Calculated properties

DFT-PBEsol gives chalcostibite CuSbS<sub>2</sub> (+2.4% biaxial strain in the (100) plane) an average volume per atom of 20.7 A^3/atom. As measured, unstrained CuSbS2 (Pnma) has a volume of 20.70 Å³/atom (diffraction).

DFT-r2SCAN gives tetragonal Fe<sub>4</sub>HfSi<sub>3</sub> (space group P4/mmm) (remark: without LO-TO splitting) a highest optical phonon frequency at Γ of 453 cm^-1.

vdW-DF2 predicts that trigonal In<sub>4</sub>Al<sub>2</sub>N<sub>3</sub>Sb<sub>3</sub> (space group P3m1) has a ΔH<sub>f</sub> of 0.11 eV/atom.

DFT-PBEsol gives monoclinic Ba<sub>4</sub>PI<sub>4</sub>Br (space group C2/m) (+1.6% biaxial strain in the (100) plane) an average volume per atom of 45.3 A^3/atom.

optB88-vdW predicts that trigonal ZnS (space group P3m1) (+0.8% biaxial strain in the (0001) plane) has a calculated E<sub>g</sub>^dir of 2.027 eV. As measured, unstrained ZnS (zincblende, F-43m) has a band gap of 3.68 eV (300 K).

DFT-PBEsol gives MgCd2HgS4 (space group Pm) a transverse sound velocity v<sub>t</sub> of the polycrystalline aggregate of 1.848 km s⁻¹ and a Debye temperature from elastic constants of 214.2 K.

DFT-HSE06 predicts that orthorhombic Pd<sub>6</sub>CuAu<sub>2</sub>Zn<sub>3</sub> (space group Cmmm) has a lowest zone-centre optic mode frequency (negative when imaginary) of 66.03 cm^-1.

LDA+SOC gives trigonal Ba<sub>3</sub>Mg<sub>2</sub>Cu<sub>2</sub>As<sub>4</sub> (space group P-3m1) a ΔH<sub>f</sub> of -0.87 eV/atom.

PET-MAD-S 1.6 (machine-learned potential) gives tetragonal Rb<sub>2</sub>CaF<sub>4</sub> (space group I4/mmm) a c<sub>44</sub> of 14.09 GPa, a VRH Poisson's ratio of 0.285, a longitudinal wave velocity of the polycrystalline aggregate of 4.451 km s⁻¹, a transverse sound velocity v<sub>t</sub> of the polycrystalline aggregate of 2.441 km s⁻¹ and a Debye temperature from elastic constants of 300.4 K.

MACE-MPA-0 (machine-learned potential) predicts that monoclinic Ca<sub>2</sub>AlGaTa<sub>2</sub>O<sub>10</sub> (space group C2) (remark: doubtful: the cell and its end members may not have kept one structure) has a mixing energy relative to CaAlTaO<sub>5</sub> and CaGaTaO<sub>5</sub> in the C2/c structure of 0.183 meV per atom.

r²SCAN+rVV10 predicts that trigonal TiHfPtSe<sub>6</sub> (space group P312) has a lowest zone-centre optic mode frequency (negative when imaginary) of -27.77 cm^-1.

DFT-HSE06 gives zincblende SiGe (+0.75% uniaxial strain along [110]) a calculated E<sub>g</sub>^dir of 2.405 eV, an E(ε) − E(0) of 0.587 meV per atom and an axial stress under uniaxial loading (tensile positive) of 1.170 GPa.

DFT-r2SCAN predicts that hexagonal BaTiAs<sub>2</sub> (space group P6<sub>3</sub>/mmc) (+2.4% biaxial strain in the (0001) plane) (remark: without LO-TO splitting) has a highest optical phonon frequency at Γ of 243 cm^-1.

WC predicts that rhombohedral SrSnSe<sub>2</sub> (space group R-3m) has an electron effective mass m* of 0.20 m₀.

DFT-HSE06 predicts that hexagonal CoPd<sub>5</sub> (space group P-62m) (+0.75% biaxial strain in the (10-10) plane) (remark: doubtful: the cells may be in different spin or electronic states, so their differences needn't come from the stated change) has a density of electronic states g(E) within roughly 0.2 eV on either side of the Fermi level of 0.566 states/eV per atom, a spin polarization P close to the Fermi level of -61.95 %, a max. atomic spin moment m<sub>s</sub> of 2.675 μ_B, an E(ε) − E(0) of -62.98 meV per atom and an average in-plane stress (σ<sub>xx</sub> + σ<sub>yy</sub>)/2 (tensile > 0) of 1.549 GPa.

evGW0@r²SCAN gives monoclinic Na<sub>3</sub>AgAu<sub>2</sub>F<sub>6</sub> (space group C2/m) a calculated band gap of 4.16 eV.